DFT results

formula & space group & case & functional & result & expt. \\
\hline
3R-CuInO₂ & - & - & GLLB-SC & electron effective mass m* 0.43 m_0 & - \\
SiO2 & P6322 & - & MACE-MPA-0 (machine-learned potential) & volume 16.3 Å³/atom & SiO2 (P3221): volume 12.56 Å³/atom (298 K, diffraction) \\
rutile SnO₂ & P4₂/mnm, no. 136 & - & DFT (PBE) & volume 12.5 Å³/atom & volume 11.91 Å³/atom (diffraction) \\
orthorhombic Zr₃N₂O₃ & Cmcm, no. 63 & +1.2% biaxial strain in the (001) plane & SevenNet-0 (machine-learned potential) & ΔE vs. the undeformed cell 3.812 meV per atom; average in-plane normal stress (+ tensile, − compressive) 3.405 GPa & - \\